DFT results

Sr2CoO3Cl in P4/nmm (opposite spins on successive (100) layers) was studied in PBEsol, where its near-Fermi-level density of states (DOS, window half-width ≈ 0.4 eV) equals 0.563 states/eV per atom, its max. atomic spin moment m_s equals 1.899 Bohr magnetons and its relative energy (reference: run with ferromagnetic initial moments) equals -1.20 meV per Co atom. When Sr2CoO3Cl (P4/nmm) is measured, the ordered moment is 2.82 μB (for Co, at 3 K, by neutron diffraction, on a powder). Ba5Ga5Sn in P-6m2 was studied in HSEsol+SOC, where its near-Fermi-level density of states (DOS, window half-width ≈ 0.4 eV) equals 0.304 states/eV per atom. Li2MgNi3H9 in P-3m1 (biaxial ε_∥ = +3%, (0001) plane) was studied in TM, where its near-Fermi-level density of states (DOS, window half-width ≈ 0.4 eV) equals 0.147 states/eV per atom. Within BLYP, Cu2ZnGeTe4 in Aem2 is found to have a near-Fermi-level density of states (DOS, window half-width ≈ 0.4 eV) of 0.160 states/eV per atom. Hf4NbS8Te2 in P3m1 (+2% uniaxial deformation along [11-20], cell otherwise fixed) was studied in SOGGA, where its near-Fermi-level density of states (DOS, window half-width ≈ 0.4 eV) equals 0.307 states/eV per atom. Within r²SCAN, Sc3CoAg2 in Cmmm (-1.2% biaxial strain in the (001) plane) is found to have a near-Fermi-level density of states (DOS, window half-width ≈ 0.4 eV) of 0.715 states/eV per atom, a total energy per atom referenced to zero strain of 2.135 meV per atom and a ⟨σ_∥⟩ (tension positive) of -1.274 GPa. TaTiNbW4Cr in R-3m (R-3m-type order, 100% pairs of dissimilar atoms) was studied in PBEsol, where its near-Fermi-level density of states (DOS, window half-width ≈ 0.4 eV) equals 0.855 states/eV per atom, its VRH shear modulus G equals 83.58 GPa, its aggregate Young's modulus Y (VRH) equals 225.4 GPa, its highest Gamma-point phonon wavenumber of the calculated cell equals 287.6 cm⁻¹, its relative energy vs. R3m ordering equals -0.411 meV per atom and its VRH Poisson's ratio equals 0.348. C8H7Cl4N2O2 in P2_1/m was studied in HSE06+D3(BJ), where its near-Fermi-level density of states (DOS, window half-width ≈ 0.4 eV) equals 0.043 states/eV per atom. C6H8Bi8S8 in C2/m (under 3 GPa) was studied in rVV10 (remark: doubtful: the cells may differ in a second way, such as a distortion that only some of them made, so their differences needn't come from the stated change), where its near-Fermi-level density of states (DOS, window half-width ≈ 0.4 eV) equals 0.245 states/eV per atom. Ti5Se6Te4 in P-3m1 was studied in EV93, where its near-Fermi-level density of states (DOS, window half-width ≈ 0.4 eV) equals 0.462 states/eV per atom. Within r²SCAN, VAu2 in Cmcm (biaxial ε_∥ = +1.2%, (010) plane) is found to have a near-Fermi-level density of states (DOS, window half-width ≈ 0.4 eV) of 0.550 states/eV per atom. Cu2ZnO4 in Fd-3m was studied in LDA, where its near-Fermi-level density of states (DOS, window half-width ≈ 0.4 eV) equals 0.959 states/eV per atom and its max. atomic spin moment m_s equals 0.000 Bohr magnetons.